DFT results

LaCdGaTiO6 (space group Pc), start: r²SCAN by GW (G0W0@r²SCAN) → calculated electronic band gap 4.98 eV
Cs2SnCl4 (space group Fmm2) by HSE06 → calculated electronic band gap 2.45 eV
LiPd2Be15 (space group P-6m2) by r2SCAN → calculated electronic band gap 0.00 eV
rock salt manganese mononitride by r2SCAN → calculated electronic band gap 0.00 eV
Eu2FeH6 (space group Fm-3m) by HSE06 → calculated electronic band gap 2.17 eV
InSbSi2Te6 (space group R3) by HSE06 → calculated electronic band gap 0.97 eV
NaCu2 (space group Fd-3m) by r2SCAN → calculated electronic band gap 0.00 eV
monoclinic LiVO3 (space group C2/c) by DD-r²SCANH → calculated electronic band gap 5.84 eV [experiment: band gap = 3.1 eV (powder, 295 K, diffuse reflectance)]